Calculated properties

Q: What does WC give for AgCuCo2 (No. 25)?
A: The magnetic moment is 0.8 Bohr magnetons per atom.

Q: What does rev-vdW-DF2 give for an Al2NiMn(110) slab (No. 123) (d_slab = 3.9 Å)?
A: The magnetic moment is 0.6 Bohr magnetons per atom.

Task: estimate the GGA-PBEsol result for Ni5CoFe4Ru2 (No. 107).
Answer: magnetic moment 1.2 Bohr magnetons per atom

Task: estimate the GGA-PBE result for a Cu3Ni2Co(110) slab (No. 47) (d_slab = 6.2 Å).
Answer: magnetic moment 0.5 Bohr magnetons per atom

Q: What does GGA-PBE give for a CoMoTa2(110) slab (No. 225) (d_slab = 8.9 Å)?
A: The magnetic moment is 0.1 Bohr magnetons per atom.

Q: What does GGA-PBEsol give for Fe3Ir4In (Pmmm)?
A: The magnetic moment is 1.5 Bohr magnetons per atom.

Q: What does GGA-PBE give for the (001) surface of Fe2Co2Ni (C2/m) (10.9 Å film)?
A: The magnetic moment is 1.9 Bohr magnetons per atom.

Q: What does r2SCAN meta-GGA give for an ordered MnSi0.5Ge0.5(100) slab (No. 4) (d_slab = 4.6 Å)?
A: The magnetic moment is 1.5 Bohr magnetons per atom.

Task: estimate the DFT-LDA result for a (0001) film of Ag (about 14 Å thick, with Rh for the outermost Ag) (remark: doubtful).
Answer: magnetic moment 0.2 Bohr magnetons per atom

Task: estimate the GGA-PBE result for a NiCo2Fe3(110) slab (No. 123) (d_slab = 8.1 Å).
Answer: magnetic moment 2.1 Bohr magnetons per atom

Task: estimate the DFT-LDA result for a sheet of AlCr3O4Cl4 (No. 38) (2L).
Answer: magnetic moment 0.8 Bohr magnetons per atom

Experimentally, Fe0.333Co0.333Ni0.333 (alloy, Fm-3m) has a saturation moment per atom of 1.702 μB (5 K, SQUID magnetometry).
Q: What does GGA-PBEsol give for NiCoFe (No. 156)?
A: The magnetic moment is 1.5 Bohr magnetons per atom.

Task: estimate the GGA-PBEsol result for a Mn2CaGe2(100) slab (No. 139) (d_slab = 5.9 Å).
Answer: magnetic moment 1.0 Bohr magnetons per atom

Task: estimate the PW91 result for a (111) film of Co (cobalt metal) (approximately 14 Å thick, with Pt on the outermost Co sites).
Answer: magnetic moment 1.3 Bohr magnetons per atom

Q: What does GGA-PBEsol give for a monoclinic tricobalt tetraselenide(001) slab (d_slab = 10.6 Å)?
A: The magnetic moment is 0.1 Bohr magnetons per atom.

In experiments on Ni (Fm-3m), the saturation moment per atom is 0.6 μB (bulk).
Q: What does GGA-PBE give for hcp Ni (P63/mmc) (remark: doubtful)?
A: The magnetic moment is 0.6 Bohr magnetons per atom.